Calculated properties

Task: estimate the HSE06@PBE result for a two-dimensional (2D) nanosheet of BiSb3Se3Te3 (+2% in-plane uniaxial strain perpendicular to the shortest lattice vector).
Answer: calculated energy gap 1.12 eV

Q: What does GGA-PBE give for zinc-blende ZnSe (F-43m) (+1% biaxial strain in the (111) plane)?
A: The E(ε) − E(0) is 1.532 meV atom⁻¹ and the ⟨σ∥⟩ (tension positive) is 1.143 GPa.

Task: estimate the PET-OMat-S (machine-learned potential) result for a two-dimensional (2D) nanosheet of CdBr2 (cadmium bromide) (both in-plane lattice constants changed by +1.5%) (remark: without LO-TO splitting).
Answer: ω_max(Γ) 161 cm^-1

Task: estimate the AM05 result for NbNaS2 (P63/mmc).
Answer: calculated direct band gap 1.373 eV

Task: estimate the GGA-PBEsol result for Zn3CdS3Se (R3m) (under uniaxial strain of -1% in the [0001] direction).
Answer: lattice parameter a 7.875 angstrom, lattice parameter c 9.477 angstrom, density ρ 4.734 g/cm3, mean nearest-neighbour (NN) spacing 2.369 angstrom, shortest S–neighbor distance in the first coordination shell 2.337 angstrom and longest S–neighbour distance in the first coordination sphere 2.500 angstrom

Q: What does GGA-PBE give for ordered Ge0.5Si0.5O2 (P21) (same cell size and shape as SnSiO4)?
A: The mean nearest-neighbour (NN) spacing is 1.679 angstrom and the Ge-site bond length averaged over the 4 nearest neighbours is 1.765 angstrom.

Q: What does PBE0 give for MgNa2Se2 (Ibam) (under uniaxial strain of +1.2% in the [001] direction)?
A: The calculated energy gap is 3.78 eV.

In the lab, CdAg (Pm-3m) shows a volume of 18.46 Å³/atom (diffraction).
Q: What does r2SCAN meta-GGA give for CdAg (Fd-3m)?
A: The mean atomic volume is 18.8 A^3/atom.